DFT results

formula	symmetry	case	functional	remark	result	expt.
PtIrCu₂Al₂	#42	-	LDA	-	ΔHf -0.1 eV per atom	-
La₃Si₂	#127	-	PET-OMat-S (machine-learned potential)	-	ΔHf -0.6 eV per atom	-
ordered Ag₂ZnSn₀.₅Si₀.₅O₄	#1	-0.8% biaxial strain in the (100) plane	HSE06	-	volume 14 Å^3/atom	-
ScNi₃Si₂	#191	-	AM05	-	electronic DOS in a window of about ±0.2 eV centered on the Fermi energy 0.783 states/eV per atom	-
PtNiCu₂Al₆	#156	+0.5% biaxial strain in the (0001) plane	r2SCAN	-	electronic DOS in a window of about ±0.2 eV centered on the Fermi energy 0.182 states/eV per atom; strain-induced change in total energy 0.664 meV/atom; mean biaxial stress (tension positive) 1.474 GPa	-
beryllium silicon nitride (BeSiN₂)	#156	-	PET-OMAD-S (machine-learned potential)	-	ΔHf -1.2 eV per atom	-
AgAu₄PdSn₂	#6	-	OFR2	-	electronic DOS in a window of about ±0.4 eV centered on the Fermi energy 0.354 states/eV per atom	-
Zr₄N₂O₅	#108	-	DD-r2SCANH	-	calculated electronic band gap 4.0 eV	-
Nb₅Ni	#123	-	PBEsol	-	volume 16 Å^3/atom	Nb5Ni (Fd-3m): volume 16.44 Å³/atom (diffraction)
V₂Re₇	#164	-1.6% biaxial strain in the (0001) plane	PET-OMAD-S (machine-learned potential)	-	volume 14 Å^3/atom	-
Hf₃Si₅C₈	#156	-	PET-OMAD-S (machine-learned potential)	-	GH 55.21 GPa; Young's modulus (Voigt–Reuss–Hill average) 149.9 GPa; second-order elastic constant C11 314.6 GPa; second-order elastic constant C12 102.1 GPa; second-order elastic constant C13 98.85 GPa; second-order elastic constant C33 355.6 GPa	-
H₂Ca₂O₃	#164	+0.8% uniaxial strain along [11-20]	HSE06	-	conduction-band effective mass 0.50 mₑ	-
UPd₂Ga₂	#139	-	MACE-MPA-0 (machine-learned potential)	-	ΔHf -0.4 eV per atom	-
CoIn2	Fddd	at 2.5 GPa	PET-OMat-S (machine-learned potential)	-	volume 18 Å^3/atom	CoIn2 (Fddd) at ambient pressure: volume 18.46 Å³/atom (diffraction)
NaBaVF₆	#149	-	SevenNet-l3i5 (machine-learned potential)	-	volume 17 Å^3/atom	-
Pd₃TaTeSe₇	#6	-1.2% uniaxial strain along [001]	HSE06+D3(BJ)	-	volume 20 Å^3/atom	-
FeIrMnGa	#216	-	optB88-vdW	-	electronic DOS in a window of about ±0.2 eV centered on the Fermi energy 0.773 states/eV per atom; ⟨vF⟩ 3.007 10⁵ m/s; spin polarization near EF -46.62 %; largest on-site spin moment 2.940 μ_B	-
MgSbAlTe₄	#82	-	r2SCAN	-	conduction-band effective mass 0.44 mₑ	-
Ru₄Cu	#71	-	PET-OMat-S (machine-learned potential)	-	ΔHf 0.2 eV per atom	-
InGa₅BSb₇	#160	-	LDA	-	electronic DOS in a window of about ±0.4 eV centered on the Fermi energy 0.058 states/eV per atom	-
Mn₄P₂O₉	#62	-	HSE06	-	calculated electronic band gap 3.1 eV	-
ordered Sn₀.₅Ge₀.₅	#186	-	PBEsol	-	electronic DOS in a window of about ±0.2 eV centered on the Fermi energy 0.040 states/eV per atom; GH 31.82 GPa; Young's modulus (Voigt–Reuss–Hill average) 79.56 GPa; relative total energy (P21 phase taken as zero) -46.32 meV/atom; Poisson's ratio (Voigt–Reuss–Hill average) 0.250; Vickers hardness HV from an empirical formula 4.805 GPa	-
Cu₄AuSn	#5	-	LDA	doubtful: it includes the strain energy of another functional's geometry	ΔHf 0.0 eV per atom	-
InSeS	C2/m	-	r2SCAN+D3(BJ)	-	volume 23 Å^3/atom	-
VIrCoNi	#47	-	PBEsol	-	magnetic moment 0.2 μB/atom	-
HfZrS2Te2	-	sheet	LDA	-	work function Φ 5.3 eV	-
paraelectric lithium tantalate	-	+4.5% shear strain between [0001] and [1-100]	HSE12s	-	calculated smallest valence-to-conduction band gap at the same k-point 4.990 eV	unstrained LiTaO3 (R3c): smallest direct gap 4.9 eV (298 K)
Ru₂PdNiSiGe₃	#8	-	PBEsol	-	volume 14 Å^3/atom	-
Ni₇Ge₂Si₂	#156	-	r2SCAN	-	lattice parameter a 3.889 Å; unit-cell edge length c 9.837 Å; density ρ 7.891 g/cc; mean nearest-neighbor separation 2.311 Å	-
NbSiC₂	#26	-	PBEsol+DMFT	-	largest paramagnetic-state d-shell local moment at long times 0.083 μ_B; highest instantaneous on-site magnetic moment of the d electrons 1.652 μ_B; quasiparticle mass renormalization 1.071	-
ScNiBi₂	#129	-	LDA	-	electronic DOS in a window of about ±0.2 eV centered on the Fermi energy 0.639 states/eV per atom	-
Cu₇Ag	#187	-1.5% biaxial strain in the (10-10) plane	PBEsol	-	calculated electronic band gap 0.0 eV	-